Simulation summary

## In4O4SeTe (C2/m), at the lattice parameters of Bi4O4SeTe
GGA-PBE results
density of states N(E) averaged over approximately EF ± 0.2 eV: 0.259 states/eV per atom

## cobalt arsenide (CoAs) (Pnma)
WC results
density of states N(E) averaged over approximately EF ± 0.2 eV: 0.619 states/eV per atom

## TlGaBi2 (P4/mmm)
GGA-PBE results
density of states N(E) averaged over approximately EF ± 0.2 eV: 0.480 states/eV per atom

## MoSiC2 (P3m1), +1.5% biaxial strain in the (0001) plane
revTPSS results
density of states N(E) averaged over approximately EF ± 0.2 eV: 0.420 states/eV per atom

## Pt2GeSi (Pmn21), +1% biaxial strain in the (010) plane, other dimensions held
GGA-PBE results
density of states N(E) averaged over approximately EF ± 0.2 eV: 0.256 states/eV per atom
elastic strain energy: 3.146 meV per atom
average of the two in-plane principal stresses (tension taken as positive): 3.226 GPa

## gold bismuth hydride AuBiH4 (Cmmm)
DFT-LDA results
density of states N(E) averaged over approximately EF ± 0.2 eV: 0.242 states/eV per atom

## Nb2CSi (Pmmn), at 3 gigapascals
r²SCAN results
density of states N(E) averaged over approximately EF ± 0.2 eV: 0.495 states/eV per atom

## WNbS2Se2 (P3m1)
GGA-PBE results
density of states N(E) averaged over approximately EF ± 0.2 eV: 0.463 states/eV per atom

## Pt-Cu-Al compound PtCu2Al2 (R3m)
GGA-PBEsol results
density of states N(E) averaged over approximately EF ± 0.2 eV: 0.386 states/eV per atom

## Fe2BaPAs (I4mm), [110] axis strained uniaxially by +3.6%
r²SCAN results
density of states N(E) averaged over approximately EF ± 0.2 eV: 0.544 states/eV per atom
elastic strain energy: 11.51 meV per atom
uniaxial stress (+ tensile, − compressive): 5.565 GPa

## hafnium molybdenum selenide HfMoSe4 (P2/m), at the lattice parameters of HfVSe4
PBE+D3(BJ) results
remark: doubtful: the cells may be in different spin or electronic states, so their differences needn't come from the stated change
density of states N(E) averaged over approximately EF ± 0.2 eV: 0.606 states/eV per atom

## Ti-Cr-Fe-Ni compound Ti4CrFe2Ni (R3m)
GGA-PBEsol results
density of states N(E) averaged over approximately EF ± 0.2 eV: 0.753 states/eV per atom

## tantalum vanadium selenide Ta3VSe8, isolated sheet
DFT-LDA results
density of states N(E) averaged over approximately EF ± 0.2 eV: 0.450 states/eV per atom
spin polarisation near the Fermi level: -8.12 %

## Ru-Ni-Cu compound RuNi2Cu (R3m)
PBE+D2 results
density of states N(E) averaged over approximately EF ± 0.2 eV: 1.276 states/eV per atom
Fermi-surface average of vF: 2.595 10⁵ m/s
spin polarisation near the Fermi level: -16.20 %
largest single-site spin moment (m_max): 0.385 Bohr magnetons

## Ta-W compound TaW (Cmmm), [100] axis strained uniaxially by +1.5%
GGA-PBEsol results
density of states N(E) averaged over approximately EF ± 0.2 eV: 0.717 states/eV per atom
Fermi-surface average of vF: 6.556 10⁵ m/s
elastic strain energy: 2.531 meV per atom
uniaxial stress (+ tensile, − compressive): 3.496 GPa

## SnSeTe, sheet, on the lattice of WSeTe
WC results
remark: doubtful
density of states N(E) averaged over approximately EF ± 0.2 eV: 0.510 states/eV per atom

## AlNb2C MAX phase (P63/mmc)
r²SCAN results
density of states N(E) averaged over approximately EF ± 0.2 eV: 0.369 states/eV per atom

## FeCuBaYO5 (P4mm), -2.4% equibiaxial strain in (001)
GGA-PBEsol results
density of states N(E) averaged over approximately EF ± 0.2 eV: 0.267 states/eV per atom
spin polarisation near the Fermi level: -33.27 %
largest single-site spin moment (m_max): 3.429 Bohr magnetons
elastic strain energy: 16.72 meV per atom
average of the two in-plane principal stresses (tension taken as positive): -8.897 GPa

## L12-ordered PtFe3
revPBE results
density of states N(E) averaged over approximately EF ± 0.2 eV: 1.099 states/eV per atom
Fermi-surface average of vF: 2.896 10⁵ m/s
spin polarisation near the Fermi level: -66.13 %
largest single-site spin moment (m_max): 2.793 Bohr magnetons
experimental value: ordered moment 2.7 μB (for Fe)

## GaAgSSe, isolated sheet
GGA-PBE results
density of states N(E) averaged over approximately EF ± 0.2 eV: 0.645 states/eV per atom

## Ti2Ga (P63/mmc)
GGA-PBE results
density of states N(E) averaged over approximately EF ± 0.2 eV: 1.235 states/eV per atom
direction-averaged ωp: 3.479 eV
ħω_p,ab: 2.718 eV
c-axis unscreened plasma energy: 4.641 eV
product of resistivity and electron mean free path, averaged over directions: 10.42 10⁻¹⁶ Ω m²
bulk resistivity × MFP, basal plane: 15.23 10⁻¹⁶ Ω m²

## Zr2CO (R-3m), at 7.5 gigapascals
GGA-PBEsol results
density of states N(E) averaged over approximately EF ± 0.2 eV: 0.286 states/eV per atom
Fermi-surface average of vF: 7.185 10⁵ m/s

## BiRuO3 (R3c), +4.5% shear strain between [0001] and [1-100]
LAK results
density of states N(E) averaged over approximately EF ± 0.2 eV: 0.616 states/eV per atom

## Ta2W2Mo (Fmm2), -2.4% uniaxial strain along [001], other dimensions held
GGA-PBEsol results
density of states N(E) averaged over approximately EF ± 0.2 eV: 0.526 states/eV per atom
elastic strain energy: 12.90 meV per atom
uniaxial stress (+ tensile, − compressive): -10.65 GPa